Simulation summary

Compound	Symmetry	System	measured	Functional	Result
Ag2 In1 Ni3	C2	-	-	PBEsol	atomic volume 13.9 Å³ per atom
Cr3 Re2 W6	C2/m	-	-	vdW-DF-C09	D(E) averaged from about 0.4 eV below to about 0.4 eV above EF 0.863 states/eV per atom
M'-YTaO4	P2/c	+3.6% shear strain between [100] and [010]	YTaO4 (P2/c): optical gap = 5.1 eV (at an unstated temperature, from absorption and luminescence, on a powder)	HSE06	theoretical band gap 5.77 eV
S3 W1	Pbcn	at 0.5 GPa	-	rev-vdW-DF2	theoretical direct gap Eg,dir 0.786 eV
Hg2 Mg1 S3	Cc	-	-	r2SCAN	incompressibility 59 GPa
As1 Ge1 Hg1 P1 Sn1	Pm	-	-	SOGGA	atomic volume 23.4 Å³ per atom
Br1 Pt1 Se1	C2/m	-	-	TPSSh	theoretical direct gap Eg,dir 1.945 eV
C4 Cu2 K1 Rb1	P-4m2	at 4 GPa	-	PBEsol	me* 0.29 m_e
B-Nb₂O₅	C2/c	-	Nb2O5 (α): electron mass = 4 m_e (oxygen-deficient, n-type, Seebeck effect)	GLLB-SC	me* 1.55 m_e
Mg1 O12 V5	C2	uniaxial [100] strain of +2%	-	PBEsol	atomic volume 13.2 Å³ per atom
C3 S8	P-1	at 6 GPa	-	HISS	theoretical direct gap Eg,dir 2.657 eV
BaNiSe2O8	R-3	-	-	LDA	enthalpy of formation -1.38 eV per atom